Simulation summary

- Sn₃S₂Se₄ in Cm, #8: HSE06@PBE calculated lowest direct band-gap energy E_dir 1.299 eV
- 4H-carborundum(10-10) in P6₃mc, #186, 10.7 Å film, hydrogen-capped: PBE+D3(BJ) calculated lowest direct band-gap energy E_dir 2.671 eV [experiment: bulk SiC (3C, F-43m): smallest direct gap 6.0 eV (298 K)]
- tin(IV) oxide(0001) in P3₂21, #154, 10.4 Å film: LAK calculated lowest direct band-gap energy E_dir 2.303 eV [experiment: SnO2 (P42/mnm): band gap 3.6 eV (n-type)]
- hexagonal La2O3 in P-3m1: HSE06@PBE calculated lowest direct band-gap energy E_dir 5.816 eV [experiment: La2O3 (C-form, Ia-3): optical gap 5.6 eV (film, onset of strong absorption, UV absorption edge)]
- SnSSe in P3m1, #156, two-dimensional crystal, 2 layers: HSE03 calculated lowest direct band-gap energy E_dir 1.741 eV
- wurtzite boron monophosphide(10-10) in P6₃mc, #186, 11.0 Å film: DFT-HSE06 calculated lowest direct band-gap energy E_dir 2.374 eV [experiment: BP (F-43m): smallest direct gap 4.25 eV (film, photo- and electroreflectance)]
- ordered GaAs₀.₈Sb₀.₂(010) in Cm, #8, 6.1 Å film: HSE06@PBE calculated lowest direct band-gap energy E_dir 1.158 eV
- NbHfO₄(001) in P2₁/c, #14, 10.6 Å film: BLYP (remark: doubtful: the gap is so narrow that the bands may be crossed or inverted) calculated lowest direct band-gap energy E_dir 0.144 eV
- rock-salt ZnO in Fm-3m, (110) surface, 6.1 Å film: BLYP+D3 (remark: doubtful: the gap is so narrow that the bands may be crossed or inverted) calculated lowest direct band-gap energy E_dir 0.086 eV [experiment: bulk ZnO (P63mc): band gap 3.37 eV (300 K)]
- ZnPbSSe(11-20) in P3m1, #156, 7.9 Å film: DFT-HSE06 (remark: doubtful: the cells may differ in a second way, such as a distortion that only some of them made, so their differences needn't come from the stated change) calculated lowest direct band-gap energy E_dir 2.310 eV
- ordered Mg₀.₂₅Zn₀.₇₅O(11-20) in P3m1, #156, 8.1 Å film: DFT-HSE06 calculated lowest direct band-gap energy E_dir 3.342 eV [experiment: Mg0.25Zn0.75O (alloy, P63mc): band gap 3.83 eV (film, optical absorption)]
- InGaAlN3 in P21, (001) surface, 9.8 Å film: DFT-PBE calculated lowest direct band-gap energy E_dir 1.697 eV
- wurtzite gallium monophosphide(10-10), 13.4 Å film: HSE06@PBE calculated lowest direct band-gap energy E_dir 2.228 eV [experiment: GaP (P63mc): band gap 2.19 eV (nanostructure, film, 10 K, photoluminescence excitation)]
- silver diphosphide(001) in P2₁/c, #14, 14.5 Å film: r²SCAN+D4 calculated lowest direct band-gap energy E_dir 0.438 eV
- tetragonal zirconium(IV) oxide(100), 9.1 Å film: HSE03 calculated lowest direct band-gap energy E_dir 4.255 eV [experiment: ZrO2 (tetragonal, P42/nmc): smallest direct gap 5.87 eV (film, nanostructure, 5 nm layers in Al2O3 nanolaminate, Al2O3 absorption subtracted, optical transmission and reflection)]
- BiSbS₃ in C2/m, #12, two-dimensional crystal, 1 layer: DFT-PBEsol calculated lowest direct band-gap energy E_dir 1.356 eV
- PbTiCl6 in R3, sheet, 2 layers: DFT-PBEsol (remark: doubtful: the cells may differ in a second way, such as a distortion that only some of them made, so their differences needn't come from the stated change) calculated lowest direct band-gap energy E_dir 1.960 eV
- diamond-cubic Ge in Fd-3m, (001) surface, 13.0 Å film, hydrogen-capped: DFT-PBE calculated lowest direct band-gap energy E_dir 0.660 eV
- indium(II) telluride in R3m, #160, two-dimensional crystal, 1 layer: r²SCAN+D3(BJ) calculated lowest direct band-gap energy E_dir 2.140 eV [experiment: InTe (P63/mmc): band gap 2.1 eV (film, 1 layer, scanning tunnelling spectroscopy)]
- GeSi₅(010) in Imm2, #44, 17.4 Å film, hydrogen-capped: HSE06@PBE calculated lowest direct band-gap energy E_dir 1.419 eV
- ordered Ga₀.₅Al₀.₅P, (11-20) surface slab, about 8 Å thick ({110} on the underlying cubic axes), with As for the outermost P: HSE06@PBE calculated lowest direct band-gap energy E_dir 2.224 eV
- InNaSeTe in C2/m, #12: DFT-PBEsol calculated lowest direct band-gap energy E_dir 1.416 eV
- Sn₂GeSe₆ in P-31m, #162, two-dimensional crystal, 2 layers: HSE06@PBE calculated lowest direct band-gap energy E_dir 1.294 eV
- PbSb₂Te₄ in R-3m, #166, two-dimensional crystal, 2 layers: DFT-HSE06 calculated lowest direct band-gap energy E_dir 0.648 eV
- diamond cubic Si in Fd-3m: rSCAN calculated lowest direct band-gap energy E_dir 2.742 eV [experiment: smallest direct gap 3.4 eV (diamond, approximate)]
- ordered Mg₀.₅Cd₀.₅Se(110) in I-42d, #122, 8.5 Å film: PBE0@PBE calculated lowest direct band-gap energy E_dir 3.623 eV
- InAl2Sb3 in I-4m2: r²SCAN+D4 calculated lowest direct band-gap energy E_dir 1.234 eV
- GaAlN2, (11-20) film, about 8 Å thick: GLLB-SC calculated lowest direct band-gap energy E_dir 4.316 eV
- BaSrCl4 in P4/mmm: HSE06@PBE calculated lowest direct band-gap energy E_dir 6.514 eV
- ordered GaSe₀.₅S₀.₅ in P-3m1, #164, two-dimensional crystal, 2 layers: DFT-PBE calculated lowest direct band-gap energy E_dir 1.842 eV
- ordered Cd₀.₅Mg₀.₅Te(11-20) in P3m1, #156, 11.4 Å film: DFT-PBE calculated lowest direct band-gap energy E_dir 1.843 eV
- monoclinic GaInO₃: DFT (LDA) calculated lowest direct band-gap energy E_dir 1.533 eV [experiment: band gap 3.3 eV (β-Ga2O3 type, approximate)]